Simulation summary

Calculations on the (110) surface of Hg2GeSiP4 (I-4) (ending in P over HgGe, from the bulk band edges) with r²SCAN yield an ionization potential (IP) of 5.22 eV. Calculations on the (010) surface of ZnB2O4 (C2/c) (ending in Zn over 2 O, from the bulk band edges) with HSE yield an ionization potential (IP) of 8.03 eV. Calculations on the (101) facet of orthorhombic distrontium germanide (Pnma, no. 62) (top layer Sr, then SrGe, from the bulk band edges) with r²SCAN yield an ionization potential (IP) of 2.40 eV. Calculations on the (1-11) facet of triclinic SrAg$_2$SnSe$_3$S (P1, no. 1) (top layer SeS, then SrAg$_2$Sn, from the bulk band edges) with r2SCAN+rVV10 yield an ionization potential (IP) of 4.93 eV. Calculations on the (001) surface of B-Nb2O5 (C2/c) (ending in O over O, from the bulk band edges) with r²SCAN yield an ionization potential (IP) of 8.15 eV. Measurements on Nb2O5 (phase not stated) find an ionisation energy of 7.79 eV. With HSE, we obtain for the (100) facet of α-La$_2$WO$_6$ (top layer 2 O, then La$_2$WO$_2$, from the bulk band edges) an ionization potential (IP) of 8.29 eV. Calculations on the (11-20) facet of rhombohedral lanthanum gallate (R-3c, no. 167) (top layer 2 O, then O, from the bulk band edges) with HSE yield an ionization potential (IP) of 7.38 eV. With r²SCAN, we obtain for the (01-1) facet of triclinic Pr$_2$Mn$_3$Sb$_4$S$_{12}$ (P-1, no. 2) (top layer S, then S, from the bulk band edges) (remark: 4f levels left out) an ionization potential (IP) of 5.15 eV. With r2SCAN+rVV10, we obtain for the (001) facet of tetragonal Ba$_5$Bi$_3$O (I4/mcm, no. 140) (top layer 1.5 Ba (out of 2 Ba), then BiO, from the bulk band edges) an ionization potential (IP) of 2.62 eV. Calculations on the (01-13) facet of 1T-tin diselenide (P-3m1, no. 164) (top layer Se, then Sn, from the bulk band edges) with HSE yield an ionization potential (IP) of 6.42 eV. With HSE, we obtain for the (010) facet of orthorhombic KF·2H$_2$O (Pmc2$_1$, no. 26) (top layer FH$_2$, then H, from the bulk band edges) an ionization potential (IP) of 7.12 eV. With HSE, we obtain for the (110) facet of monoclinic NiSb$_2$F$_8$ (C2/c, no. 15) (top layer 2 F, then Sb, from the bulk band edges) an ionization potential (IP) of 9.30 eV. Calculations on the (001) facet of tetragonal barium calcium tungstate (I4/m, no. 87) (top layer O, then 2 Ba, from the bulk band edges) with HSE yield an ionization potential (IP) of 5.26 eV. With HSE, we obtain for the (01-12) facet of 57R-silicon carbide (top layer SiC (out of Si$_3$C$_3$), then SiC (out of Si$_4$C$_4$), half a plane of Si$_4$C$_4$, Si$_4$C$_4$, Si$_3$C$_3$ (out of Si$_4$C$_4$) and Si$_3$C$_3$, from the bulk band edges) an ionization potential (IP) of 6.49 eV. Experimentally, SiC (phase not stated) has an ionisation energy of 6.46 eV (p-type; sum of electron affinity and band gap). With HSE, we obtain for the (010) facet of triclinic CsH$_3$P$_2$O$_6$ (P-1, no. 2) (top layer H (out of CsH), then half a plane of H$_2$O$_2$ and O, from the bulk band edges) an ionization potential (IP) of 8.37 eV. Calculations on the (0001) facet of hexagonal Ba$_2$InAlO$_5$ (P6$_3$/mmc, no. 194) (top layer half a plane of BaO, then Al, from the bulk band edges) with HSE yield an ionization potential (IP) of 5.03 eV. Calculations on the (110) facet of orthorhombic SnGe$_3$Te$_4$ (Pmn2$_1$, no. 31) (top layer half a plane of Te, then Ge, from the bulk band edges) with HSE yield an ionization potential (IP) of 4.53 eV. Calculations on the (010) facet of orthorhombic tin monoxide (Pmn2$_1$, no. 31) (top layer Sn, then O, from the bulk band edges) with HSE yield an ionization potential (IP) of 5.30 eV. As measured, SnO (P4/nmm) has an ionisation energy of 4.65 eV (film, p-type, measured in air, photoelectron spectroscopy in air). Calculations on the (101) facet of T-lanthanum cuprate (I4/mmm, no. 139) (top layer O, then La, from the bulk band edges) with r²SCAN yield an ionization potential (IP) of 3.38 eV. With HSE, we obtain for the (001) facet of triclinic MnMo$_2$F$_{12}$ (P-1, no. 2) (top layer F, then F and F, from the bulk band edges) an ionization potential (IP) of 8.08 eV. With r²SCAN, we obtain for the (100) surface of HfV2O7 (Pa-3) (ending in O over V, from the bulk band edges) an ionization potential (IP) of 9.28 eV. With r2SCAN+rVV10, we obtain for the (152) facet of orthorhombic Cd$_3$Zn$_2$TeSe$_4$ (Imm2, no. 44) (top layer Cd$_2$Se, then CdZn$_2$TeSe$_3$, from the bulk band edges) an ionization potential (IP) of 5.35 eV. Calculations on the (001) facet of orthorhombic cesium lead bromide (top layer 2 Br, then Br, from the bulk band edges) with HSE yield an ionization potential (IP) of 5.80 eV. Measurements on CsPbBr3 (Pnma) find an ionisation energy of 5.8 eV (film). With r2SCAN+rVV10, we obtain for the (10-12) surface of GeAs4Se7 (P-3m1) (ending in Se over AsSe, from the bulk band edges) an ionization potential (IP) of 5.03 eV.